DFT results

CrTiCN [R3m, rhombohedral], -1% biaxial strain in the (0001) plane; SevenNet-l3i5 (machine-learned potential); V/N: 9.3 A^3/atom
Co2Ni2Cu [R-3m], +1.5% biaxial strain in the (0001) plane; EAM (force field); V/N: 11.4 A^3/atom
Fe2TlP [Pnma, orthorhombic]; PBE; V/N: 15.2 A^3/atom
Ba2ZrNbO6 [P4/mmm]; PBE; V/N: 14.6 A^3/atom
CdHg4S5 [R3m, rhombohedral], -2.4% biaxial strain in the (0001) plane; SevenNet-l3i5 (machine-learned potential); V/N: 26.2 A^3/atom
Ge5Si3 [Cm, monoclinic], -1% uniaxial strain along [010]; GFN1-xTB (tight binding); V/N: 23.3 A^3/atom
InBN2 [Cm]; PET-OMAD-S (machine-learned potential); V/N: 10.1 A^3/atom
SiC [P6_3/mmc, hexagonal]; WC; V/N: 8.5 A^3/atom [measured: SiC (R3m): volume = 10.36 Å³/atom (diffraction)]
Cs3Cu8Se6 [C2/m, monoclinic], -0.5% biaxial strain in the (001) plane; PBEsol; V/N: 21.4 A^3/atom [measured: unstrained Cs3Cu8Se6 (C2/m): volume = 22.98 Å³/atom (diffraction)]
Ba3TaTi2O9 [P4/mmm, tetragonal], +1% biaxial strain in the (001) plane; r2SCAN; V/N: 13.4 A^3/atom
CoSi [F-43m, cubic]; PET-OMat-S (machine-learned potential); V/N: 16.4 A^3/atom
spinel CdCr2S4 [Fd-3m], no spin; LDA; V/N: 17.1 A^3/atom [measured: CdCr2S4 (Fd-3m): volume = 19.05 Å³/atom (diffraction)]
HfSiO4 [Ima2], -0.5% uniaxial strain along [100]; SevenNet-0 (machine-learned potential); V/N: 25.4 A^3/atom [measured: unstrained HfSiO4 (I41/amd): volume = 10.73 Å³/atom (diffraction)]
CuPt-ordered In2AsSb, +1.6% biaxial strain in the (11-20) plane; LDA; V/N: 31.5 A^3/atom
parascandolaite (KMgF3), +3% biaxial strain in the (001) plane; PBEsol; V/N: 13.2 A^3/atom [measured: unstrained KMgF3 (Pm-3m): volume = 12.67 Å³/atom (diffraction)]
CaHoPd2 [Fm-3m, cubic]; PET-OMat-S (machine-learned potential) (remark: not the ground state); V/N: 21.5 A^3/atom
InBSbAs [R3m, rhombohedral]; revPBE; V/N: 22.3 A^3/atom
In2AlP2Sb [Imm2], -1% uniaxial strain along [001]; PBEsol; V/N: 26.4 A^3/atom
MgTiO3 [P4mm, tetragonal]; PBE; V/N: 12.9 A^3/atom [measured: MgTiO3 (R-3): volume = 10.26 Å³/atom (diffraction)]
CsSnBr2I [Amm2, orthorhombic]; PET-MAD-S 1.6 (machine-learned potential); V/N: 42.2 A^3/atom
Sb4SeTe5 [P1], -0.5% biaxial strain in the (010) plane; PBE+D3(BJ) (remark: doubtful: it relaxed to a cell whose proportions differ from the given one's by over 8%); V/N: 30.4 A^3/atom
In2PAs [Cm, monoclinic]; PET-MAD-S 1.6 (machine-learned potential); V/N: 27.0 A^3/atom
ZnTiAg2 [Fm-3m]; PBE; V/N: 16.6 A^3/atom
ZrTiV2N4 [P2/m, monoclinic], -2.4% biaxial strain in the (001) plane; MACE-MPA-0 (machine-learned potential); V/N: 9.5 A^3/atom
TiGeSiO6 [P2, monoclinic], -1% uniaxial strain along [010]; rigid-ion Morse (force field); V/N: 16.6 A^3/atom
La2O2Se [P-3m1, trigonal], +0.5% biaxial strain in the (10-10) plane; PET-OMAD-S (machine-learned potential); V/N: 20.5 A^3/atom [measured: unstrained La2O2Se (P-3m1): volume = 20.44 Å³/atom (diffraction)]
YbZrWO6 [P4mm, tetragonal]; r2SCAN; V/N: 13.7 A^3/atom
TiMo [Cmmm, orthorhombic]; EAM (force field) (remark: doubtful: it relaxed to a cell whose proportions differ from the given one's by over 8%); V/N: 16.5 A^3/atom
α-BiI; LDA; V/N: 37.9 A^3/atom [measured: volume = 39.31 Å³/atom (diffraction)]
HgSiNP [P3m1, trigonal]; r2SCAN+rVV10; V/N: 17.1 A^3/atom
ScInN2 [R-3m, rhombohedral], -1% biaxial strain in the (0001) plane; MACE-MPA-0 (machine-learned potential); V/N: 12.1 A^3/atom
Ba2ZrTiO6 [Fm-3m, cubic], -1% biaxial strain in the (001) plane; rigid-ion Morse (force field); V/N: 13.6 A^3/atom